According to r2SCAN, BaZn2InSn in P4/nmm, no. 129 has a volume of 25.4 Å³/atom.

According to r2SCAN, In5P2As3 in C2 has a volume of 27.4 Å³/atom.

At the r2SCAN level, NbPd3 in Pmmn, no. 59 shows a volume of 15.3 Å³/atom. Measurements on NbPd3 (I4/mmm) find a volume of 15.01 Å³/atom (diffraction).

At the LDA level, Li2BrI in I-42d shows a volume of 27.0 Å³/atom.